Computed values

BLYP predicts that Ba₅Ta₄O₁₅ [P-3m1] has an a-axis lattice constant of 5.907 Å and a c-axis lattice parameter of 12.118 Å. In the lab, it shows a = 5.776, c = 11.82 Å (5H).
r2SCAN0 predicts that ZrS3 [P21/m] has a maximum Gamma-point phonon wavenumber with the LO-TO correction of 571 1/cm.
PET-OMat (a learned potential that was trained on PBE), at its own relaxed structure and not DFT's predicts that L21 Rh₂CuSn has a ΔEf of -0.3 eV/atom.
DFT-r2SCAN gives Sc₅Si₃ [P6₃/mcm] a ΔEf of -0.8 eV/atom. When Sc5Si3 (P63/mcm) is measured, the formation enthalpy is -719.1 kJ/mol (solute-solvent drop calorimetry at 1473 K).
revPBE gives alpha-Zr [P6₃/mmc] a G (polycrystalline average) of 35.9 GPa, a polycrystalline Young's modulus E of 95.1 GPa, a Poisson's ratio (polycrystalline average) of 0.325, an elastic constant C11 of 143 GPa, an elastic constant C12 of 59.9 GPa and an elastic constant C13 of 62.7 GPa. In experiments on it, the shear modulus is 36.3 GPa (sound velocities), the Young's modulus is 92 GPa, the Poisson's ratio is 0.33 (hcp, polycrystal, 97.6% purity, textured), the C11 is 143 GPa (hexagonal, single crystal, 298 K), the C12 is 72.8 GPa (hcp, single crystal, 298 K) and the C13 is 65.3 GPa (single crystal, ultrasonic).
r2SCAN+D3 gives diopside (CaMgSi₂O₆) a bulk modulus B of 121 GPa. Measurements on it find a bulk modulus of 111.2 GPa (diopside).
AM05 gives Ag2WO4 [Pnn2] a volume of 13 Å^3/atom.
DFT (LDA) gives zincblende ZnS a Γ-point TO mode frequency of 291 1/cm. As measured, ZnS (F-43m) has a zone-centre TO phonon of 271 cm⁻¹ (cubic, 298 K, Raman scattering).